When a two-dimensional crystal of hexagonal WS<sub>2</sub> (#194) (thickness 1 layer) is calculated with LDA, the IP is 5.90 eV. Measurements on WS2 (R3m) find an ionisation energy of 5.74 eV (film, 1 layer).

We ran PBE on a neutral vacant O site (next to 2 Zr) in tetragonal ZrNbO<sub>4</sub> (#115) (24-atom host supercell) and found that its largest host-atom relaxation distance is 0.180 angstrom.

We ran PBE on P incorporated on the As sublattice in trigonal InGaAsSb (#156) (1 of 9 replaced) (remark: doubtful: it includes the strain energy of another functional's geometry) and found that its energy of substitution is 0.19 eV.

When orthorhombic Fe<sub>2</sub>Co<sub>2</sub>Ni (#44) is calculated with PBE, the magnetic moment is 1.80 μ_B/atom.

When a neutral Sn vacancy (site 2 of 2) in MgZnSn2O6 (R3) (40-atom cell, from the pure elements) is calculated with PET-OMat-S (machine-learned potential), the energy of formation is 9.56 eV.

When VRuNb2O8 (Immm) is calculated with PBEsol (remark: doubtful), the cell volume per atom is 10.9 A^3/atom.

We ran PBEsol on the α-ZrSi (100) surface (13.9 Å slab) and found that its average DOS within approximately ±0.2 eV of the Fermi level is 0.530 states/eV per atom.

When KTlTiF6 (P3m1) is calculated with AM05, the hole effective mass m<sub>h</sub>* harmonically averaged over directions is 1.990 m_0 and the ΔE<sub>mix</sub> vs. P-3m1 K<sub>2</sub>TiF<sub>6</sub> and P-3m1 Tl<sub>2</sub>TiF<sub>6</sub> is 2.441 meV per atom.

We ran rVV10 on a two-dimensional crystal of 1T-CrTe<sub>2</sub> (#164) (2L) and found that its average DOS within approximately ±0.2 eV of the Fermi level is 0.632 states/eV per atom, its spin polarization near E<sub>F</sub> is 47.80 % and its largest local magnetic moment (spin contribution) is 2.675 μ_B.

When TiTaSiGe (Pmn21) is calculated with PET-OMat-S (machine-learned potential), the G<sub>VRH</sub> is 51.72 GPa and the Young's modulus E in the Hill approximation is 138.1 GPa.

When the (11-20) surface of AlGaN2 (P3m1) (4.7 Å film) is calculated with PBE, the EA is 3.79 eV.

When a two-dimensional crystal of orthorhombic CoSBr (#59) (thickness 1 layer) is calculated with vdW-DF-cx, the average DOS within approximately ±0.2 eV of the Fermi level is 0.303 states/eV per atom.

When Tl incorporated on the Cs sublattice in tetragonal CsKF<sub>2</sub> (#123) (1 of 8 replaced) is calculated with PBE, the energy of substitution is 1.69 eV.

We ran LDA on the orthorhombic HfTiGe<sub>2</sub> (010) surface (#38) (7.6 Å slab) and found that its average DOS within approximately ±0.2 eV of the Fermi level is 0.770 states/eV per atom.

When TiN (I4/mmm) (under +2.25% of biaxial strain in the (001) plane) is calculated with PBE, the average DOS within approximately ±0.4 eV of the Fermi level is 0.455 states/eV per atom.

When the (10-10) surface of h-MgO (P63/mmc) (9.1 Å film) is calculated with RPBE, the EA is 1.98 eV. In the lab, MgO (Fm-3m) shows an electron affinity of 1.2 eV.

We ran PBEsol on the (10-10) surface of RhPt (R-3m) (6.3 Å film) and found that its work function is 5.34 eV.

We ran PBE on the rhombohedral CdZn<sub>4</sub>S<sub>5</sub> (11-20) surface (#160) (3.8 Å slab) (remark: doubtful: it includes the strain energy of another functional's geometry) and found that its surface formation energy is 0.39 J m⁻².

We ran r2SCAN on the (100) surface of TaAs2 (C2/m) (16.2 Å film) and found that its work function is 5.03 eV.

We ran PBE0 on triclinic Al<sub>13</sub>In<sub>2</sub>GeP<sub>12</sub>As<sub>4</sub> (#1) and found that its computed largest spacing between adjacent energy levels near the Fermi level is 1.619 eV and its computed gap between the highest occupied and lowest unoccupied levels is 0.000 eV.

When the cubic Cu<sub>3</sub>Ni (111) surface (#221) (4.1 Å slab) is calculated with r²SCAN+rVV10, the work function is 4.99 eV.

When monoclinic GeSiN<sub>2</sub>O (#9) is calculated with LDA, the ΔE<sub>f</sub> is -1.42 eV atom⁻¹.

When a neutral vacant Y site (site 1 of 2) in monoclinic Sc<sub>2</sub>Y<sub>3</sub>AlN<sub>6</sub> (#10) (24-atom supercell, referenced to the pure elements) is calculated with PBEsol (remark: doubtful: it includes the strain energy of another functional's geometry), the energy of formation is 8.96 eV.

We ran WC on a film with its surfaces parallel to the (001) planes of W<sub>2</sub>Re (~13 Å slab cut parallel to {110} of the cubic parent structure, with Nb occupying the outermost W sites) and found that its N(E<sub>F</sub>) is 0.839 states/eV per atom.